Calculated properties

formula	space group	case	method	remark	result	experimental value
monoclinic Zr5Hf2N7	C2/m	C2/m configuration, 33% heteroatomic pairs	DFT (PBE)	-	density of states within about 0.4 eV of the Fermi energy 0.322 states/eV per atom; energy measured from that of the C2/m ordering with an unlike-pair fraction of 38% 2.038 meV per atom	-
orthorhombic WTi3Si4	Pmmm	-	PET-OMAD-S (machine-learned potential)	-	lowest optical-branch frequency at the BZ center (negative for an imaginary mode) -63.45 1/cm	-
monoclinic Zr3Hf3N4O6	Cm	+1% uniaxial deformation along [010]	DFT (PBE)	doubtful	CBM effective mass 0.94 m₀	-
MgCd4Te5	Imm2	+1.2% biaxial strain in the (010) plane	MACE-MPA-0 (machine-learned potential)	-	strain energy E_s 1.841 meV per atom; average of the two in-plane principal stresses (tension taken as positive) 0.678 GPa	-
tetragonal ZnNaP	P4/nmm	-	DFT (PBEsol)	without LO-TO splitting	highest optical phonon frequency at Γ 296 1/cm	-
orthorhombic Ge3Si	Pmn21	+0.75% uniaxial deformation along [001]	Tersoff (force field)	-	volume 22.0 Å³ per atom	-
TaNb4C5	R-3m	-	r2SCAN meta-GGA	doubtful: it includes the strain energy of another functional's geometry	formation energy from the elements -0.71 eV/atom	-
Ag6GaBi	Pmm2	-2.25% biaxial strain in the (001) plane, other dimensions held	DFT (PBE)	-	mean NN distance 2.882 Å; shortest Ga–X distance (X in the first shell) 2.943 Å; maximum first-shell bond length around gallium 3.093 Å	-
monoclinic TiSiC2	Cm	(001) in-plane biaxial strain of -1.2%	DFT (PBE)	doubtful	CBM effective mass 1.64 m₀	-
orthorhombic ZrBaTe6	Amm2	(001) in-plane biaxial strain of +3%	PBE+D3(BJ)	-	unit-cell parameter a 4.441 Å; cell length b 4.455 Å; lattice parameter c 25.66 Å; ρ 6.503 g/cm³; mean NN distance 3.131 Å; shortest Zr–X distance (X in the first shell) 2.923 Å	-
trigonal Mg3SSeTe	P3m1	pressurized to 2 GPa	PET-MAD-S 1.6+D3(BJ) (machine-learned potential)	-	volume 25.8 Å³ per atom	-
cubic Si4GeC3	P-43m	-3% equibiaxial strain in (110), other strain components zero	DFT-LDA	-	density of states within about 0.2 eV of the Fermi energy 0.116 states/eV per atom	-
BaSe	P63/mmc	at 0.5 GPa, started as wurtzite	GW (G0W0@LDA)	-	calculated E_g^dir 3.306 eV	BaSe (NaCl structure, Fm-3m) at ambient pressure: smallest direct gap 3.66 eV (2 K, at X)
tetragonal AlRuBi2O6	P4/mmm	pressurized to 8 GPa	PBEsol+U	-	density of states within about 0.2 eV of the Fermi energy 0.391 states/eV per atom; spin polarisation near the Fermi level -3.72 %; largest single-site spin moment (m_max) 0.540 Bohr magnetons	-
Ag2WO4	Fd-3m	on the lattice of Na2WO4	DFT (PBEsol)	-	lowest optical-branch frequency at the BZ center (negative for an imaginary mode) 32.73 1/cm	-
cubic RuSi2	Fm-3m	-	DFT-LDA	-	density of states within about 0.2 eV of the Fermi energy 0.728 states/eV per atom; mean Fermi velocity ⟨v_F⟩ 5.806 10⁵ m/s	-
hcp Cd	P63/mmc	-	DFT (PBEsol)	-	unit-cell parameter a 2.940 Å; lattice parameter c 5.660 Å; ρ 8.813 g/cm³; mean NN distance 2.940 Å; shortest Cd–X distance (X in the first shell) 2.940 Å; maximum first-shell bond length around cadmium 3.300 Å	a = 2.97, c = 5.61 Å (hcp, 298 K), density 8.65 g/cm³ (distorted hexagonal)
monoclinic Ni2Co2Zr3Sr3	Cm	(100) in-plane biaxial strain of +0.5%	PET-OMat-S (machine-learned potential)	-	volume 23.9 Å³ per atom	-
CoRuAl2	P4/mmm	+1.5% uniaxial strain along [001]	DFT (PBEsol)	-	density of states within about 0.2 eV of the Fermi energy 0.548 states/eV per atom; mean Fermi velocity ⟨v_F⟩ 3.970 10⁵ m/s; strain energy E_s 2.178 meV per atom; uniaxial stress (+ tensile, − compressive) 3.617 GPa	-
trigonal GeSi4C5	P3m1	(0001) in-plane biaxial strain of +0.5%	GFN1-xTB (tight binding)	-	orientationally averaged effective hole mass (harmonic average) 0.906 m₀; strain energy E_s 0.844 meV per atom; average of the two in-plane principal stresses (tension taken as positive) 2.340 GPa	-
orthorhombic PbMoCSn	Pmm2	-	r2SCAN meta-GGA	-	density of states within about 0.2 eV of the Fermi energy 0.538 states/eV per atom; mean Fermi velocity ⟨v_F⟩ 4.055 10⁵ m/s	-
hexagonal SnAuLa	P63mc	-	SevenNet-l3i5 (machine-learned potential)	-	volume 26.6 Å³ per atom	-
cubic SnPtAgLi	F-43m	-	DFT (PBEsol)	-	lowest optical-branch frequency at the BZ center (negative for an imaginary mode) 126.7 1/cm	-
monoclinic NbTaSe5	Pm	-	DFT (PBE)	-	ρ 4.681 g/cm³; mean NN distance 2.458 Å; unit-cell parameter a 7.291 Å; cell length b 4.116 Å; lattice parameter c 7.990 Å; conventional-cell β 98.34 degrees	-
orthorhombic NbBiPb2O6	Amm2	-	r2SCAN meta-GGA	-	volume 17.0 Å³ per atom	-
hexagonal NiIr2Fe	P-6m2	-	PET-OMat-S (machine-learned potential)	-	bulk modulus 284 GPa	-
tetragonal HfAl2SrO6	P4/mmm	-	HSEsol	-	calculated band-gap energy 3.52 eV	-
MnPTe3	-	sheet	optB86b-vdW	-	net magnetic moment μ 0.33 μB/atom	-
tetragonal AlGa4Sb5	I-4	-	HSE06@PBE	-	calculated band-gap energy 0.99 eV	Al0.2Ga0.8Sb (alloy, F-43m): band gap 0.94 eV (300 K, cast ingot, p-type 8.6e17 to 2.8e18 cm-3, optical)
orthorhombic ZrHfNi4Si4	Cmmm	-	optB88-vdW	-	volume 13.8 Å³ per atom	-
LiAsF6	R-3	+0.8% biaxial strain in the (0001) plane	r2SCAN meta-GGA	doubtful: two programs disagree under PBEsol	unit-cell parameter a 4.927 Å	unstrained LiAsF6 (R-3): a = 5.016, c = 13.028 Å (powder XRD)
cubic SnPd2Li	Fm-3m	-	DFT (PBE)	without LO-TO splitting	highest optical phonon frequency at Γ 340 1/cm	-